tetragonal rubidium hexabromotitanate(IV) [I4/m, tetragonal] was studied in GGA-PBEsol, where its formation enthalpy equals -1.64 eV atom⁻¹. As measured, Rb2TiBr6 (Fm-3m) has a formation enthalpy of -1517 kJ/mol.
cubic Ba2ZrPdO6 [Fm-3m, cubic] was studied in TPSSh, where its computed bandgap energy equals 2.21 eV.
tetragonal TaNb2Rh3 [P4/mmm, tetragonal] was studied in r²SCAN, where its lattice parameter along the a axis equals 2.849 Å, its c equals 11.55 Å, its calculated density equals 11.96 g/cm^3 and its mean nearest-neighbor separation equals 2.776 Å.
tetragonal Hf2N2O [I4/mmm, tetragonal] was studied in GGA-PBEsol (remark: doubtful: two programs disagree under PBEsol), where its average volume per atom equals 17.2 Å^3/atom.
Within HSE, cubic Mo6IrAl [Pm-3, cubic] (remark: doubtful) is found to have an electronic density of states near the Fermi level (within about 0.2 eV) of 0.580 states/eV per atom.
Within r²SCAN, orthorhombic NbTa2MoB4 [Amm2, orthorhombic] is found to have an electron-phonon coupling constant λ of 0.377 and an average distance an electron travels between collisions at 300 K of 8.880 nm.
Within SevenNet-0+D3(BJ) (machine-learned potential), hexagonal KGaGe [P63/mmc, hexagonal] is found to have a Hill shear modulus of 11.50 GPa, a Young's modulus E in the Hill approximation of 30.26 GPa, an elastic tensor component C11 of 68.19 GPa, an elastic tensor component C12 of 36.67 GPa, an elastic tensor component C13 of 12.02 GPa and an elastic tensor component C33 of 27.28 GPa.
Within GGA-PBEsol, rhombohedral Mg2AuCu3 [R-3m, rhombohedral] is found to have an elastic tensor component C33 of 190.9 GPa, an elastic tensor component C44 of 37.48 GPa, a direction-averaged Drude plasma frequency of 6.600 eV, an intraband plasma frequency ω_p (E ∥ ab) of 6.738 eV, a Drude plasma frequency for light polarized along c of 6.316 eV and a product of resistivity and electron mean free path, averaged over directions of 9.213 10⁻¹⁶ Ω m².
Within GGA-PBEsol, triclinic LuAsSSe3 [P1, triclinic] is found to have a lowest q = 0 optical phonon frequency ν_opt (minus sign if imaginary) of 55.44 1/cm.
Within HSE, orthorhombic ordered Rb0.5Li0.5F [Cmcm, orthorhombic] is found to have a K_0 of 37 GPa.
Within HSE, HfAg2 [P6/mmm] (remark: without LO-TO splitting) is found to have a highest Γ-point phonon frequency of 179 1/cm.
cubic lanthanum dihydride (ε_biax = +3% in the (110) plane) was studied in r²SCAN, where its average volume per atom equals 15.8 Å^3/atom. As measured, unstrained LaH2 (Fm-3m) has a volume of 15.17 Å³/atom (diffraction).